{"compound": "BP", "space_group": "Fm3̄m, cubic", "method": "GFN1-xTB (tight binding)", "incompressibility [GPa]": 167, "lab value": "BP (cubic zinc-blende, F-43m): bulk modulus = 179 GPa (single crystal, 300 K, single-crystal synchrotron XRD in diamond anvil cell)"}
{"compound": "Hf₂IrNi", "space_group": "P4/mmm, tetragonal", "method": "MACE-MPA-0 (machine-learned potential)", "incompressibility [GPa]": 160}